{"compound": "Zr2Se", "space_group": "P4/nmm", "measured": "Zr2Se (Pnnm): volume = 19.91 Å³/atom (diffraction)", "method": "LDA", "V/N [A^3/atom]": 20.0}
{"compound": "pyrite-type MgO₂", "system": "(001) in-plane biaxial strain of -1%", "method": "r2SCAN", "frequency of the lowest Γ-point optical mode (negative values denote imaginary frequencies) [cm-1]": 224.7, "average ε_∞": 2.852, "mean long-wavelength refractive index": 1.689}